Calculated properties

At the PBEsol+SOC level, MgScIr4 (F-43m) shows an electronic density of states near the Fermi level (within about 0.2 eV) of 0.921 states/eV per atom. According to vdW-DF-C09, CaCuCl6 (R-3, #148) (remark: doubtful: the average over energy may be far from the value at the Fermi level itself, and can even change the other way) has an electronic density of states near the Fermi level (within about 0.2 eV) of 1.135 states/eV per atom. At the r²SCAN level, Co3Ag3Cu (Cm, #8) shows an electronic density of states near the Fermi level (within about 0.2 eV) of 0.508 states/eV per atom, a spin polarization around the Fermi energy of -50.71 % and a maximum site-projected spin moment of 2.032 μB. At the r2SCAN+SOC level, In4NAs3 (P3m1, #156) shows an electronic density of states near the Fermi level (within about 0.2 eV) of 0.070 states/eV per atom. According to PBEsol, ScCo5 (P6/mmm, #191) has an electronic density of states near the Fermi level (within about 0.2 eV) of 1.503 states/eV per atom, a spin polarization around the Fermi energy of -73.94 % and a maximum site-projected spin moment of 1.483 μB. According to HSE06, Sc5SbTe4 (Immm, #71) (on the lattice of Sc5AsTe4) has an electronic density of states near the Fermi level (within about 0.2 eV) of 0.492 states/eV per atom. At the r²SCAN level, Mn2NbS4 (C2/m, #12) (on the lattice of Mn2VS4) shows an electronic density of states near the Fermi level (within about 0.2 eV) of 0.268 states/eV per atom, a spin polarization around the Fermi energy of 27.15 % and a maximum site-projected spin moment of 4.159 μB. At the LDA level, CrB (P63/mmc, #194) shows an electronic density of states near the Fermi level (within about 0.2 eV) of 0.669 states/eV per atom and a Fermi velocity averaged over the Fermi surface of 2.858 10⁵ m/s. According to BEEF-vdW, RbCo3O6 (C2/m, #12) has an electronic density of states near the Fermi level (within about 0.2 eV) of 0.663 states/eV per atom, a spin polarization around the Fermi energy of -92.21 % and a maximum site-projected spin moment of 0.531 μB. According to OFR2, BaCoSn3 (I4mm, #107) (+2.4% shear strain between [110] and [001]) has an electronic density of states near the Fermi level (within about 0.2 eV) of 0.533 states/eV per atom. According to r2SCAN+D3(BJ), NbZnGa (P63/mmc, #194) has an electronic density of states near the Fermi level (within about 0.2 eV) of 0.726 states/eV per atom. According to LDA, C38-type MnAlGe has an electronic density of states near the Fermi level (within about 0.2 eV) of 0.613 states/eV per atom, a spin polarization around the Fermi energy of -20.93 % and a maximum site-projected spin moment of 2.120 μB. Measurements on it find an ordered moment of 1.4 μB (powder, for Mn, neutron diffraction). At the r²SCAN level, ordered MnAl1.5Ga1.5 (Cmm2, #35) shows an electronic density of states near the Fermi level (within about 0.2 eV) of 0.384 states/eV per atom, a spin polarization around the Fermi energy of 33.31 % and a maximum site-projected spin moment of 2.450 μB. According to r²SCAN, Hf3SSeTe4 (P3m1, #156) (at 6 GPa) has an electronic density of states near the Fermi level (within about 0.2 eV) of 0.213 states/eV per atom. At the r²SCAN level, LaCoH5 (Immm, #71) shows an electronic density of states near the Fermi level (within about 0.2 eV) of 0.100 states/eV per atom. At the HSE06 level, LaPtPb2Si (I4mm, #107) (-2.4% uniaxial strain along [110]) shows an electronic density of states near the Fermi level (within about 0.2 eV) of 0.266 states/eV per atom.